Simulation summary

With DFT-r2SCAN, we obtain for K3AuO (space group Pm-3m) (-1% biaxial strain in the (001) plane) a theoretical density of 3.900 g cm⁻³, a mean nearest-neighbour distance of 2.810 Å, a minimum first-shell distance around K of 2.588 Å, a distance from K to its farthest first-shell neighbor of 2.624 Å and a strain perpendicular to the (001) plane of 0.366 %.
With DFT-PBEsol, we obtain for B2 MgAg (space group Pm-3m) (+1.5% biaxial strain in the (001) plane) (remark: doubtful: the k-mesh, or the interpolation on it, may be too coarse) a theoretical density of 6.139 g cm⁻³, a mean nearest-neighbour distance of 2.854 Å, a minimum first-shell distance around Mg of 2.854 Å, a distance from Mg to its farthest first-shell neighbor of 2.854 Å and a strain perpendicular to the (001) plane of -2.039 %. Experimentally, unstrained MgAg (Pm-3m) has a density of 6.042 g/cm³ (single crystal, 298 K).
Calculations on HfN₂Sc (space group P4/nmm, tetragonal) (2/2 superlattice) with DFT-PBEsol yield a theoretical density of 9.285 g cm⁻³, a mean nearest-neighbour distance of 2.203 Å, a unit-cell edge length a of 3.166 Å, a lattice parameter c of 8.974 Å, a mean interatomic distance between hafnium and its 6 nearest neighbouring atoms of 2.240 Å and a mean interatomic distance between scandium and its 6 nearest neighbouring atoms of 2.242 Å.
With DFT-PBEsol, we obtain for rock-salt LaS (space group Fm3̄m, cubic) a theoretical density of 5.803 g cm⁻³, a mean nearest-neighbour distance of 2.903 Å, a unit-cell edge length a of 5.806 Å and an average of the 6 shortest interatomic distances from the La site of 2.903 Å. Experiment gives it a density of 5.75 g/cm³ (293 K) and a = 5.788 Å (diffraction).
Calculations on Cd₂S₃Zn (space group I4̄m2, tetragonal) with DFT-PBEsol yield a theoretical density of 4.686 g cm⁻³, a mean nearest-neighbour distance of 2.431 Å, a unit-cell edge length a of 3.990 Å, a lattice parameter c of 17.20 Å and an average of the 4 shortest interatomic distances from the S site of 2.459 Å.
Calculations on matlockite ClFPb with DFT-PBEsol yield a theoretical density of 7.325 g cm⁻³, a mean nearest-neighbour distance of 2.699 Å, a unit-cell edge length a of 4.063 Å, a lattice parameter c of 7.185 Å and an average of the 4 shortest interatomic distances from the Pb site of 2.519 Å. In experiments on ClFPb (P4/nmm), the density is 7.13 g/cm³ (matlockite, calculated from X-ray cell) and a = 4.11, c = 7.233 Å (matlockite).
Calculations on Al₅TaTiV (space group P4/mmm, tetragonal) with DFT-r2SCAN yield a theoretical density of 5.561 g cm⁻³, a mean nearest-neighbour distance of 2.735 Å, a unit-cell edge length a of 3.867 Å, a lattice parameter c of 8.279 Å and an average of the 12 shortest interatomic distances from the V site of 2.784 Å.
Calculations on ordered InSe₀.₅S₀.₅ (space group R3m, rhombohedral) with rev-vdW-DF2 yield a theoretical density of 5.022 g cm⁻³, a mean nearest-neighbour distance of 2.609 Å, a unit-cell edge length a of 3.975 Å, a lattice parameter c of 24.70 Å and an average of the 4 shortest interatomic distances from the In site of 2.658 Å.
Calculations on AlCTa₃ (space group Pm3̄m, cubic) with DFT-PBEsol yield a theoretical density of 12.56 g cm⁻³, a mean nearest-neighbour distance of 2.303 Å, a unit-cell edge length a of 4.253 Å and an average of the 2 shortest interatomic distances from the Ta site of 2.127 Å.
Calculations on rutile F₂Mg (space group P4₂/mnm, tetragonal) with DFT-PBEsol yield a theoretical density of 3.143 g cm⁻³, a mean nearest-neighbour distance of 1.989 Å, a unit-cell edge length a of 4.637 Å, a lattice parameter c of 3.063 Å and an average of the 6 shortest interatomic distances from the Mg site of 1.998 Å. Experiment gives it a density of 3.18 g/cm³ (Irtran 1) and a = 4.621 Å (tetragonal).
Calculations on Be2SeS (space group P-4m2) (4 + 4 superlattice) with DFT-PBEsol yield a theoretical density of 3.453 g cm⁻³, a mean nearest-neighbour distance of 2.155 Å, a unit-cell edge length a of 3.530 Å, a lattice parameter c of 19.92 Å, a mean interatomic distance between selenium and its 4 nearest neighbouring atoms of 2.200 Å and a mean interatomic distance between sulfur and its 4 nearest neighbouring atoms of 2.122 Å.
Calculations on F₃Pd (space group R3̄c, rhombohedral) with DFT-PBEsol yield a theoretical density of 5.086 g cm⁻³, a mean nearest-neighbour distance of 2.011 Å, a unit-cell edge length a of 5.120 Å, a lattice parameter c of 14.10 Å and an average of the 6 shortest interatomic distances from the Pd site of 2.011 Å. Measurements on F3Pd (R-3c) find a = 5.009, c = 14.118 Å (F3Pd type).
With DFT-PBEsol, we obtain for ordered Mg₃Sb₁.₅As₀.₅ (space group Cm, monoclinic) a theoretical density of 3.948 g cm⁻³, a mean nearest-neighbour distance of 2.779 Å, a unit-cell edge length a of 16.02 Å, a cell parameter along the b axis of 4.516 Å, a lattice parameter c of 7.727 Å and an angle between the a and c axes of the conventional cell of 118.1 degrees.
With DFT-PBEsol, we obtain for zinc-blende BeSe (space group F4̄3m, cubic) (biaxial ε_∥ = -1.5%, (001) plane) a theoretical density of 4.425 g cm⁻³, a mean nearest-neighbour distance of 2.206 Å, a minimum first-shell distance around Se of 2.206 Å, a distance from Se to its farthest first-shell neighbor of 2.206 Å and a strain perpendicular to the (001) plane of 1.220 %. Experiment gives unstrained BeSe (sphalerite, F-43m) a density of 4.315 g/cm³.
With DFT-PBEsol, we obtain for AlGa₂P₃ (space group P3m1, trigonal) a theoretical density of 3.550 g cm⁻³, a mean nearest-neighbour distance of 2.357 Å, a unit-cell edge length a of 3.853 Å, a lattice parameter c of 9.435 Å and an average of the 4 shortest interatomic distances from the P site of 2.359 Å.
Calculations on LiS₂Y (space group R3̄m, rhombohedral) with DFT-PBEsol yield a theoretical density of 3.389 g cm⁻³, a mean nearest-neighbour distance of 2.692 Å, a unit-cell edge length a of 3.862 Å, a lattice parameter c of 18.21 Å and an average of the 6 shortest interatomic distances from the Li site of 2.687 Å. When LiS2Y (R-3m) is measured, a = 3.898, c = 18.56 Å.